With LDA (VWN), we obtain for ordered W0.5Mo0.5SSe (space group P3m1, No. 156) (-2.4% (0001) biaxial strain) a calculated bandgap energy of 0.61 eV. As measured, W0.5Mo0.5SSe (alloy, P63/mmc) has an optical gap of 1.74 eV (nanostructure, UV-Vis absorbance).

Calculations on Ga3In4As7 (space group R3m, No. 160) (-3% (0001) biaxial strain) with vdW-DF-C09 yield a calculated bandgap energy of 0.00 eV.

Calculations on TiNb2Mo3N6 (space group P3m1) (+2.25% shear strain between [11-20] and [1-100]) with r2SCAN meta-GGA yield a calculated bandgap energy of 0.00 eV.

With PBE+SOC, we obtain for hexagonal close-packed platinum a calculated bandgap energy of 0.00 eV. In experiments on Pt (phase not stated), the band gap is 0 eV (a metal, no gap).

Calculations on GaPSe4 (space group I-4, No. 82) (-1.2% (001) biaxial strain) with revPBE+D3(BJ) (remark: doubtful: it relaxed to a cell whose proportions differ from the given one's by over 8%) yield a calculated bandgap energy of 1.02 eV.

Calculations on Cs2LiSbI6 (space group Fm-3m) (at 3 GPa) with HSE06 hybrid DFT yield a calculated bandgap energy of 2.07 eV.

With r2SCAN+rVV10, we obtain for Sc2InAl3Mg3O12 (space group Cm) (+1.5% biaxial strain in the (001) plane) a calculated bandgap energy of 4.19 eV.

Calculations on BiAgO2 (space group P6_3/mmc, No. 194) with HSE06@PBE yield a calculated bandgap energy of 1.71 eV.

With HSEsol, we obtain for SnPSe3 (space group P2_1/c, No. 14) (-3% strain applied along the [100] axis) a calculated bandgap energy of 1.91 eV. In the lab, unstrained SnPSe3 (P21/c) shows a band gap of 1.73 eV (single crystal).

With HSE06 hybrid DFT, we obtain for HfGeSn3S5Se5 (space group P3m1, No. 156) a calculated bandgap energy of 0.75 eV.

With r2SCAN meta-GGA, we obtain for Pb4AuPd (space group I422, No. 97) (+2.4% biaxial strain in (001), no Poisson relaxation) a calculated bandgap energy of 0.00 eV.

Calculations on ZrMo2O8 (zirconium molybdate) (space group C2/c, No. 15) with HSE06@PBE yield a calculated bandgap energy of 4.64 eV.

Calculations on Si2GeN4 (space group P1, No. 1) with HSE06@PBE yield a calculated bandgap energy of 5.24 eV.

With DFT (PBEsol), we obtain for a two-dimensional structure of PtS2 (platinum disulfide) a calculated bandgap energy of 1.75 eV.

With DFT (PBEsol), we obtain for In6PNAs4 (space group Pmm2, No. 25) (-2.4% (001) biaxial strain) a calculated bandgap energy of 0.00 eV.

Calculations on antiperovskite AlLa3C with DFT-LDA yield a calculated bandgap energy of 0.00 eV.